Calculated properties

Q: What does DFT-r2SCAN give for a Sn-on-Ge substitution (Sn_{Ge}) (site 3 of 12) in Ge₃Si (Pm) (1 in 24)?
A: The lattice constant a is 6.893 Å, the lattice constant b is 3.979 Å, the lattice constant c is 13.06 Å, the mean distance from the doped site to its 4 nearest neighbours is 2.550 Å and the change in volume per atom is 1.597 %.

Task: estimate the DFT-r2SCAN result for an In-on-Mo substitution (In_{Mo}) in C₅MoSi₃Ti (P3m1) (1 in 4).
Answer: lattice constant a 3.146 Å, lattice constant c 13.47 Å, mean distance from the doped site to its 4 nearest neighbours 2.187 Å and change in volume per atom 1.230 %

Q: What does DFT-r2SCAN give for Al₄Ga₄N₇P (Cm)?
A: The lattice constant a is 21.73 Å, the lattice constant b is 3.230 Å and the lattice constant c is 5.601 Å.

Q: What does DFT-r2SCAN give for AgIrLa₂ (R3̄m)?
A: The lattice constant a is 4.250 Å, the lattice constant c is 22.21 Å, the density is 8.285 g/cm³, the mean distance to the nearest neighbour is 2.989 Å and the shortest distance between two atoms is 2.893 Å.

Q: What does DFT-r2SCAN give for Pt5PdZn2 (Pbam)?
A: The lattice constant a is 5.490 Å, the lattice constant b is 11.00 Å and the lattice constant c is 3.902 Å.

Q: What does DFT-PBEsol give for Ge substituting for Sn (site 3 of 6) in AuCuSn2 (P1) (1 in 12)?
A: The lattice constant a is 4.169 Å, the lattice constant b is 5.283 Å, the lattice constant c is 11.16 Å, the mean distance from the doped site to its 6 nearest neighbours is 2.703 Å and the change in volume per atom is -1.331 %.

Q: What does DFT-HSE06 give for Ba₂H₆Mg (Fm3̄m)?
A: The lattice constant a is 8.072 Å, the density is 3.852 g/cm³, the mean distance to the nearest neighbour is 2.131 Å and the shortest distance between two atoms is 1.924 Å.

Task: estimate the DFT-PBEsol result for Hf2Sn2Ge4SO15 (Cm) (far pair).
Answer: lattice constant a 9.363 Å, lattice constant b 12.43 Å, lattice constant c 10.41 Å and shortest distance between the two S atoms 3.284 Å

Q: What does DFT-r2SCAN give for Rh₄SbZn₃ (I4/mmm)?
A: The lattice constant a is 4.323 Å, the lattice constant c is 12.08 Å, the density is 10.73 g/cm³, the mean distance to the nearest neighbour is 2.605 Å and the shortest distance between two atoms is 2.592 Å.

Task: estimate the DFT-r2SCAN result for HgTe₆Zn₅ (P4̄m2).
Answer: lattice constant a 4.370 Å and lattice constant c 18.62 Å

Q: What does DFT-r2SCAN give for Lu substituting for Cd in zinc-blende CdS (F-43m) (1 in 16)?
A: The lattice constant a is 5.913 Å, the mean distance from the doped site to its 4 nearest neighbours is 2.556 Å and the change in volume per atom is 1.804 %.

Task: estimate the DFT-r2SCAN result for an I-on-Cl substitution (I_{Cl}) (site 3 of 4) in Cl₄Sr (P1̄) (1 in 24).
Answer: lattice constant a 5.391 Å, mean distance from the doped site to its nearest neighbour 2.446 Å and change in volume per atom 2.551 %

Task: estimate the DFT-r2SCAN result for InSn3 (I4/mmm).
Answer: lattice constant a 4.701 Å and lattice constant c 9.834 Å

Task: estimate the DFT-PBEsol result for an Au-on-Nb substitution (Au_{Nb}) in NbTe₄ (C2/c) (1 in 6).
Answer: lattice constant a 9.265 Å, lattice constant b 9.186 Å, lattice constant c 6.964 Å, mean distance from the doped site to its 8 nearest neighbours 3.151 Å and change in volume per atom 3.415 %

Q: What does DFT-r2SCAN give for trilayer nickelate La₄Ni₃O₈?
A: The lattice constant a is 3.932 Å and the lattice constant c is 26.30 Å.
Experimentally, it has a = 3.963, c = 26.037 Å (15 K, neutron powder diffraction).

Q: What does DFT-r2SCAN give for a Ga-on-Si substitution (Ga_{Si}) (next to 6 Hf and 2 Si) in C49 HfSi₂ (Cmcm) (12.5% Ga)?
A: The lattice constant a is 3.680 Å, the lattice constant b is 14.53 Å, the lattice constant c is 3.671 Å, the mean distance from the doped site to its 8 nearest neighbours is 2.708 Å and the change in volume per atom is 1.053 %.

Task: estimate the DFT-r2SCAN result for a Nb-on-Hf substitution (Nb_{Hf}) in CuHf₄Si (P4/mcc) (1 in 16).
Answer: lattice constant a 6.536 Å, lattice constant c 5.157 Å, mean distance from the doped site to its 15 nearest neighbours 3.139 Å and change in volume per atom -0.912 %

Task: estimate the DFT-r2SCAN result for a S-on-O substitution (S_{O}) in KO₂Sc (P6₃/mmc) (1 in 16).
Answer: lattice constant a 3.247 Å, lattice constant c 12.49 Å, mean distance from the doped site to its 3 nearest neighbours 2.508 Å and change in volume per atom 4.623 %

Q: What does DFT-r2SCAN give for Ru substituting for Rh (next to 6 Rh and 6 Sn) in Rh5Sn3 (Cmmm) (1 in 20)?
A: The lattice constant a is 7.309 Å, the lattice constant b is 8.435 Å, the lattice constant c is 4.143 Å, the mean distance from the doped site to its 12 nearest neighbours is 2.841 Å and the change in volume per atom is -0.038 %.

Task: estimate the DFT-PBEsol result for FeF2 (Pbcn) (remark: not the ground state).
Answer: lattice constant a 4.938 Å, lattice constant b 5.736 Å, lattice constant c 4.880 Å, density 4.509 g/cm³, mean distance to the nearest neighbour 2.032 Å and shortest distance between two atoms 2.032 Å
Measurements on FeF2 (rutile, P42/mnm) find a density of 4.28 g/cm³.

Q: What does DFT-r2SCAN give for a Si-on-P substitution (Si_{P}) (site 2 of 2) in AsP₃Sn₂Zn₂ (C2) (16.7% Si)?
A: The lattice constant a is 12.84 Å, the lattice constant b is 5.693 Å, the lattice constant c is 5.721 Å, the mean distance from the doped site to its 4 nearest neighbours is 2.484 Å and the change in volume per atom is 0.736 %.

Task: estimate the DFT-PBEsol result for Np2Pd2In (P4/mbm) (remark: not the ground state).
Answer: lattice constant a 7.507 Å and lattice constant c 3.770 Å

Task: estimate the DFT-PBEsol result for a (110)-cut slab of NSZr₄ (about 8 Å thick ({100} on the underlying tetragonal axes)).
Answer: lattice constant a 6.935 Å, lattice constant b 11.18 Å, mean distance to the nearest neighbour 2.246 Å and height between the outermost atoms 7.038 Å

Task: estimate the DFT-r2SCAN result for a Cu-on-Pt substitution (Cu_{Pt}) in In₂Pt₃ (P6₃/mmc) (1 in 24).
Answer: lattice constant a 5.607 Å, lattice constant c 13.81 Å, mean distance from the doped site to its 11 nearest neighbours 2.812 Å and change in volume per atom -0.411 %